Simulation summary

At the mBJ level, trigonal RbCrTeO<sub>6</sub> (P312) shows a net magnetic moment of 0.11 μB/atom.
At the B3LYP level, In5Ga3P4As4 (Cm) (+1% biaxial strain in the (010) plane) shows a theoretical band gap of 1.13 eV.
Experimentally, unstrained SnO2 (P42/mnm) has a volume of 11.91 Å³/atom (diffraction). At the rigid-ion Morse (force field) level, scrutinyite-type SnO<sub>2</sub> (uniaxial strain ε = -1.2% along [001]) shows a volume of 11.8 Å³/atom.
According to GGA-PBEsol, tetragonal NaLuRhSb (sodium lutetium rhodium antimonide) (P-42m) has a volume of 20.2 Å³/atom.
According to r²SCAN, Nb8In (I4/mmm) has a lattice constant a of 9.913 Å, a lattice constant c of 3.381 Å, a density of 8.578 g/cm³ and a mean distance to the nearest neighbour of 2.838 Å.
At the HSE level, hexagonal HCoOCl (P6<sub>3</sub>mc) (parallel spin alignment) shows a net magnetic moment of 0.75 μB/atom.
Measurements on unstrained NbN (δ, cubic, Fm-3m) find a band gap of 0 eV (a metal, no gap). At the LDA (VWN) level, cubic NbN (niobium nitride) (Fm-3m) (using the HfN cell parameters) shows a theoretical band gap of 0.00 eV.
According to rVV10, Ga8Se5S3 (P3m1) (at 2 GPa) has a volume of 23.2 Å³/atom.
According to HSE, orthorhombic ordered Hg<sub>0.25</sub>Zn<sub>0.75</sub>S<sub>0.5</sub>Se<sub>0.5</sub> (Pmm2) has an elastic Debye temperature of 256.2 K.
At the DFT-LDA level, orthorhombic intermetallic AuAgSn<sub>4</sub> (Imma) shows a density of states within about 0.4 eV of the Fermi level of 0.431 states/eV per atom.
According to revTPSS, tetragonal Sc<sub>4</sub>BAs<sub>2</sub> (I4/mmm) has a formation energy of -0.88 eV/atom.
According to vdW-DF, rhombohedral ordered Ba<sub>0.8</sub>Ca<sub>0.2</sub>Te (R-3m) ((0001)-plane biaxial strain: +3%) has a theoretical smallest direct gap of 2.536 eV.
According to rMS-RPBEl, tetragonal intermetallic Ti<sub>5</sub>W<sub>4</sub>Al (P4/mmm) has a volume of 16.0 Å³/atom.
At the TASK level, orthorhombic CsPbI<sub>3</sub> (cesium lead iodide) (Cmcm) shows a theoretical smallest direct gap of 3.647 eV.
At the SevenNet-0 (machine-learned potential) level, tetragonal CaLaSeS (P4mm) shows a shear modulus (Hill average) of 25.64 GPa, a Young's modulus (Hill average) of 67.01 GPa, an elastic constant C11 of 91.20 GPa, an elastic constant C12 of 57.89 GPa, an elastic constant C13 of 25.51 GPa and an elastic constant C33 of 120.3 GPa.
When ZnS (sphalerite, F-43m) is measured, the band gap is 3.6 eV (at Γ). According to B1WC, 18R-ZnS (R3m) has a theoretical band gap of 3.33 eV.
At the GGA-PBEsol level, orthorhombic ordered W<sub>1.5</sub>Mo<sub>0.5</sub>Si (Fmm2) shows a volume of 14.3 Å³/atom.
At the r²SCAN level, monoclinic Rb<sub>4</sub>RuO<sub>4</sub> (rubidium ruthenium oxide) (C2/m) (using the Cs<sub>4</sub>RuO<sub>4</sub> cell parameters) shows a largest spin moment on one atom of 1.347 μB.
According to PET-OMat-S (machine-learned potential), tetragonal intermetallic ZrPdHg<sub>2</sub> (P4/mmm) has an elastic constant C44 of 38.37 GPa and a Poisson's ratio (Hill average) of 0.418.
According to PET-MAD-S 1.6 (machine-learned potential), orthorhombic intermetallic YSn<sub>2</sub> (Cmcm) ((001)-plane biaxial strain: +1.2%) has an energy relative to the unstrained cell of 2.176 meV/atom and a mean in-plane stress, positive in tension of 1.100 GPa.
At the mBJ level, layered perovskite Sr<sub>2</sub>TiO<sub>4</sub> ((001)-plane biaxial strain: +1%) shows a theoretical smallest direct gap of 3.143 eV.
According to HSE, double perovskite Sr2AlTaO6 (Fm-3m) has a theoretical band gap of 4.80 eV.
According to DSH, tetragonal Sr<sub>2</sub>PdH<sub>4</sub> (strontium palladium hydride) (I4/mmm) has a theoretical smallest direct gap of 2.282 eV.
At the PET-MAD-S 1.6 (machine-learned potential) level, tetragonal In<sub>2</sub>NP (P4/nmm) (external pressure of 2 GPa) shows a volume of 17.7 Å³/atom.